First-principles data

HSE run on LiYH₂O (No. 127) finished: computed min. direct gap = 2.36 eV
HSE run on intermetallic Rb₃AgSn₄ (No. 59) finished: computed min. direct gap = 1.16 eV
HSE run on Cs2ZrF6 (P-3m1) finished: computed min. direct gap = 9.18 eV
HSE run on CI₄ (tetraiodomethane) (No. 121) finished: computed min. direct gap = 1.84 eV
HSE run on 2H β-gallium monoselenide finished: computed min. direct gap = 1.83 eV [lab value: smallest direct gap 1.97 eV (powder, diffuse reflectance)]
HSE run on Ge₂(BO₃)I (No. 150) finished: computed min. direct gap = 3.79 eV
HSE run on LiInP₂Se₆ (No. 163) finished: computed min. direct gap = 2.20 eV
HSE run on PtSbAs (No. 198) finished: computed min. direct gap = 0.78 eV
HSE run on K3CuAu2As2 (C2/m) finished: computed min. direct gap = 1.41 eV
HSE run on RbF3 (Ibam) finished: computed min. direct gap = 4.45 eV
HSE run on RbBeAs (P63/mmc) finished: computed min. direct gap = 1.52 eV
HSE run on Sn4O(PO4)2 (P21) finished: computed min. direct gap = 3.65 eV
HSE run on chalcopyrite CuBSe2 (I-42d) finished: computed min. direct gap = 2.36 eV
HSE run on Na₃TlF₆ (sodium thallium fluoride) (No. 146) finished: computed min. direct gap = 5.51 eV
r2SCAN+D4 run on GaH₂Br₅ (No. 1) finished: computed min. direct gap = 3.95 eV
HSE run on CuHgSeBr (Pmma) finished: computed min. direct gap = 1.81 eV
HSE run on Na2Li2SrP2 (R-3m) finished: computed min. direct gap = 1.95 eV
HSE run on Na₂TlAgF₆ (sodium thallium silver fluoride) (No. 146) finished: computed min. direct gap = 2.72 eV
GGA-PBEsol run on CsBi2F7 (Cmmm) finished: computed min. direct gap = 3.63 eV
HSE run on Cu2ScInO4 (R-3m) finished: computed min. direct gap = 3.11 eV, density ρ = 5.50 g/cm^3, signed distance to the hull of all other phases (positive above) = 3 meV per atom
HSE run on SrAl₂Se₄ (strontium aluminum selenide) (No. 66) finished: computed min. direct gap = 4.08 eV
HSE run on FeN (F-43m) finished: computed min. direct gap = 2.44 eV, density ρ = 5.11 g/cm^3
HSE run on SrSiO3 (Pm-3m) finished: computed min. direct gap = 5.53 eV, density ρ = 5.59 g/cm^3, signed distance to the hull of all other phases (positive above) = 310 meV per atom [lab value: SrSiO3 (hexagonal SrSiO3): density 3.65 g/cm³ (single crystal)]
r²SCAN run on BaSbO₃ (No. 148) finished: computed min. direct gap = 2.12 eV [lab value: BaSbO3 (breathing-distorted cubic perovskite, Fm-3m): smallest direct gap 2.54 eV (powder, 300 K, diffuse reflectance spectroscopy)]
HSE run on Ba₂SrSn₂O₇ (barium strontium tin oxide) (No. 139) finished: computed min. direct gap = 4.23 eV
HSE run on Cs₂CaBr₄ (cesium calcium bromide) (No. 139) finished: computed min. direct gap = 5.73 eV
HSE run on Li3CrO4 (Pmn21) finished: computed min. direct gap = 2.41 eV, density ρ = 2.72 g/cm^3
HSE run on BaSn(BO₃)₂ (No. 148) finished: computed min. direct gap = 6.00 eV
r²SCAN run on Pb₂MgTeO₆ (No. 146) finished: computed min. direct gap = 3.51 eV
HSE run on wolframite nickel tungsten oxide finished: computed min. direct gap = 3.92 eV [lab value: NiWO4 (P2/c): smallest direct gap 3.0 eV (nanostructure, UV-Vis-NIR absorbance)]
HSE run on Zn2In2N3F (Pmc21) finished: computed min. direct gap = 1.22 eV
HSE run on K₂NaLuCl₆ (potassium sodium lutetium chloride) (No. 225) finished: computed min. direct gap = 6.32 eV